niccolite (nickel arsenide), -2.4% (0001) biaxial strain by PBE → density of states within about 0.2 eV of the Fermi level 0.530 states/eV per atom, energy relative to the unstrained cell 11.74 meV/atom, mean in-plane stress, positive in tension -5.544 GPa
NbW2MoS5Te3 (#6), -2% (001) biaxial strain by LDA → density of states within about 0.4 eV of the Fermi level 0.372 states/eV per atom, energy relative to the unstrained cell 9.817 meV/atom, mean in-plane stress, positive in tension -4.231 GPa
NaY2CuS4 (#63), uniaxially strained by +1.5% along [001], zero transverse strain by PBE0 → calculated smallest direct gap 2.667 eV
TiVN2 (#25), +2% biaxial strain in (010), no Poisson relaxation by GFN1-xTB (tight binding) → energy relative to the unstrained cell 8.596 meV/atom, mean in-plane stress, positive in tension 7.228 GPa
TiMoS4 (#187) by PBE+D3(BJ) → shear modulus (Hill average) 31.51 GPa, Young's modulus (Hill average) 79.63 GPa, elastic constant C11 187.6 GPa, elastic constant C12 59.73 GPa, elastic constant C13 10.91 GPa, elastic constant C33 61.14 GPa
Hf4SeS3Te4, sheet, +1% biaxial strain in its plane by PBEsol (remark: doubtful) → density of states within about 0.2 eV of the Fermi level 0.165 states/eV per atom
WN (tungsten mononitride) (#194) by r2SCAN → elastic constant C13 313.8 GPa, elastic constant C33 499.2 GPa, elastic constant C44 86.55 GPa, Poisson's ratio (Hill average) 0.360, longitudinal speed of sound in a polycrystal 5.822 km/s, transverse speed of sound in a polycrystal 2.724 km/s
Hg2H (#164) by LDA → density of states within about 0.2 eV of the Fermi level 0.236 states/eV per atom, mean Fermi velocity 11.50 10⁵ m/s
15R-silicon carbide by PBEsol → volume 11 Å³/atom; vs experiment: SiC (P3m1): volume = 10.34 Å³/atom (diffraction)
Ti3Sn (#221) by PBE → bulk modulus 111 GPa
Ga2AlAs3 (Cm) by GFN1-xTB (tight binding) → shear modulus (Hill average) 27.78 GPa, Young's modulus (Hill average) 71.93 GPa, highest zone-centre vibration of the computed cell 320.6 cm⁻¹, energy relative to the Imm2 order 2.591 meV/atom
C16 Zr2Ni (#140), +1.5% (100) biaxial strain by PBEsol → density of states within about 0.2 eV of the Fermi level 1.028 states/eV per atom, energy relative to the unstrained cell 3.045 meV/atom, mean in-plane stress, positive in tension 1.817 GPa